Computed values

Compound & Space group & Case & Method & Remark & ω$_{max}$(Γ) [cm^-1] & expt. \\
\hline
Zn$_3$CdIn$_2$P$_2$N$_8$ & P1 & - & DFT-r2SCAN & without LO-TO splitting & 924 & - \\
stannite copper cadmium tin sulphide & I$\bar{4}$2m & - & PET-MAD-S 1.6 (machine-learned potential) & without LO-TO splitting & 330 & - \\
BaZn$_2$GaSi & I4mm & - & PET-OMat-S (machine-learned potential) & without LO-TO splitting & 244 & - \\
MgSn$_2$WO$_6$ & R3 & - & PET-OMat-S (machine-learned potential) & doubtful; without LO-TO splitting & 785 & - \\
La$_3$Cd$_2$ & I4/mmm & - & DFT-r2SCAN & without LO-TO splitting & 100 & - \\
Ta$_5$V & P4/mmm & +3% uniaxial strain along [110], other dimensions held & DFT-r2SCAN & without LO-TO splitting & 205 & - \\
WC-type niobium(III) nitride & - & -3% uniaxial strain along [11-20], other dimensions held & PET-OMat-S (machine-learned potential) & without LO-TO splitting & 563 & - \\
Mo2N & R-3m & at 8 GPa & DFT-HSE06 & without LO-TO splitting & 689 & - \\
CaSbO$_2$Cl & P2$_1$/m & -1% biaxial strain in the (001) plane & DFT-PBEsol & without LO-TO splitting & 628 & - \\
YLuV2O8 & I-4 & - & SevenNet-0 (machine-learned potential) & without LO-TO splitting & 788 & - \\
YSc$_2$AlN$_4$ & Pm & - & SevenNet-l3i5 (machine-learned potential) & without LO-TO splitting & 662 & - \\
Ti$_2$Rh & I4/mmm & -1% biaxial strain in the (100) plane & PET-MAD-S 1.6 (machine-learned potential) & without LO-TO splitting & 338 & - \\
Sc2InYN4 & P2/m & - & PET-OMAD-S (machine-learned potential) & without LO-TO splitting & 614 & - \\
Ba2AlNbO6 & Fm-3m & +3% uniaxial strain along [111], other dimensions held & DFT-r2SCAN & without LO-TO splitting & 730 & - \\
LaScS$_2$ & P4/mmm & - & DFT-HSE06 & without LO-TO splitting & 332 & - \\
B20 nickel monosilicide & P2$_1$3 & -3% biaxial strain in the (001) plane, other dimensions held & DFT-r2SCAN & without LO-TO splitting & 440 & NiSi (Pnma): highest zone-centre phonon 398 cm⁻¹ (film, Raman scattering at room temperature) \\